Calculated properties

When the (111) facet of orthorhombic Fe3Co5 (Cmmm, orthorhombic) is calculated with DFT-r2SCAN, the work function is 4.37 eV. We ran DFT-HSE06 on monoclinic Cu3MgNi4V16O48 (C2, monoclinic) and found that its formation energy is -2.19 eV per atom. We ran r2SCAN+rVV10 on CdAsO2Cl (P21/m) and found that its elongation of the equilibrium shape is 1.22, its flatness of the equilibrium shape is 1.306, its share of the equilibrium shape on its main form of face is 24 %, its mean surface energy of the equilibrium shape is 0.45 J/m², its formation energy of a 5 nm particle is -1.297 eV per atom and its sphericity of the equilibrium shape is 0.90. When tetragonal YInSe3 (I41/amd, tetragonal) is calculated with DFT-HSE06, the calculated least direct gap is 1.76 eV, the calculated band gap with spin-orbit coupling is 1.63 eV, the density is 4.94 g/cm³ and the energy above competing phases is 54 meV/atom. We ran DFT-r2SCAN on rhombohedral ZrB (R-3m, rhombohedral) and found that its density is 6.09 g/cm³, its energy above competing phases is 35 meV/atom, its cohesive energy is 6.70 eV/atom and its states at Fermi level is 0.30 per eV per atom. In experiments on ZrB (NaCl type, Fm-3m), the density is 6.5 g/cm³. When the (01-13) surface of Ta2Be3 (P-3m1) is calculated with DFT-r2SCAN, the surface energy is 2.85 J/m². We ran r2SCAN+rVV10 on tetragonal Ag2MgSnSe4 (I-42m, tetragonal) and found that its shear modulus is 12 GPa and its Young's modulus is 33 GPa. We ran DFT-r2SCAN on the (100) facet of tetragonal MgTa3Os4 (I4/mmm, tetragonal) and found that its surface energy is 2.68 J/m². When tetragonal Mg4ReIn8Sn3As16 (I-4m2, tetragonal) is calculated with r2SCAN+rVV10, the net magnetic moment is 0.00 μB per atom. When the (110) facet of orthorhombic Cd3TeS2 (Cmc21, orthorhombic) is calculated with DFT-r2SCAN, the surface energy is 0.32 J/m². We ran DFT-r2SCAN on cubic Na2MoO4 and found that its formation energy is -2.26 eV per atom. Experimentally, it has a formation enthalpy of -1468 kJ/mol (298.15 K, solution calorimetry). We ran r2SCAN+rVV10 on orthorhombic Cs2HfSe3 (Cmcm, orthorhombic) and found that its bulk modulus is 24 GPa.